Al3GaBi4 [P-43m], -1% biaxial strain in the (001) plane by PET-MAD-S 1.6 (machine-learned potential) => energy relative to the unstrained cell 1.411 meV/atom, mean in-plane stress, positive in tension -0.674 GPa
beta1-trinickel silicide by PBEsol (remark: doubtful) => density of states within about 0.2 eV of the Fermi level 0.456 states/eV per atom
LaTaO$_4$ (lanthanum tantalate) [P2/c], using the YTaO$_4$ cell parameters by PBE (remark: doubtful) => hole mass (harmonic mean over directions) 2.161 m_e
SnS$_2$ (tin disulfide), 2D form by HSE06@PBE => calculated band gap 2.44 eV
SnNa2CSbO7 [P2_1/m] by LAK (remark: doubtful: it includes the strain energy of another functional's geometry) => formation energy -1.70 eV/atom
SnO2 [P3121] by PET-OMAD-S (machine-learned potential) => volume 16.5 Å³/atom [measured: SnO2 (P42/mnm): volume 11.91 Å³/atom (diffraction)]
B8 magnesium telluride by HSE06@PBE => calculated band gap 1.49 eV [measured: MgTe (F-43m): band gap 3.5 eV (quoted in the Experimental column of Table 1)]
Tm$_2$Er$_7$V$_{10}$Ge$_{10}$ [Immm] by PBE => formation energy -0.48 eV/atom
Y$_2$Sc$_3$InN$_6$ [P3m1] by SevenNet-l3i5 (machine-learned potential) => lowest optical phonon at the zone centre (negative if imaginary) 76.49 cm⁻¹
ordered Ge$_{0.875}$Si$_{0.125}$ [Amm2] by PBEsol => volume 22.4 Å³/atom
Ce$_2$MnN$_2$Cl$_2$ [I4/mmm] by PBEsol => density of states within about 0.2 eV of the Fermi level 1.469 states/eV per atom, spin polarisation near the Fermi level 59.25 %, largest spin moment on one atom 0.492 μB
Sn$_3$Se$_2$O$_4$ [C2] by MACE-MPA-0 (machine-learned potential) => volume 24.9 Å³/atom
Hg$_2$MgZnS$_4$ [P3m1], P3m1 ordering, 20% unlike pairs by PBEsol => lattice constant a 4.026 Å, lattice constant c 13.19 Å, density 5.551 g/cm³, mean distance to the nearest neighbour 2.439 Å
MgCd$_2$Zn$_3$O$_6$ [Cm], (100) biaxial strain, ε = +1.2% by PBEsol+D3(BJ) => calculated band gap 0.49 eV
ordered InTe$_{0.5}$Se$_{0.5}$, 2D form, in-plane strain: +1%, biaxial by HSE06@PBE => calculated band gap 1.62 eV
L10 NiFe, initial space group P4/mmm by LDA => magnetic moment 1.61 μB/atom [measured: Fe0.5Ni0.5 (alloy, Fm-3m): saturation moment per atom 1.69 μB (experimental value quoted from Swartzendruber et al.)]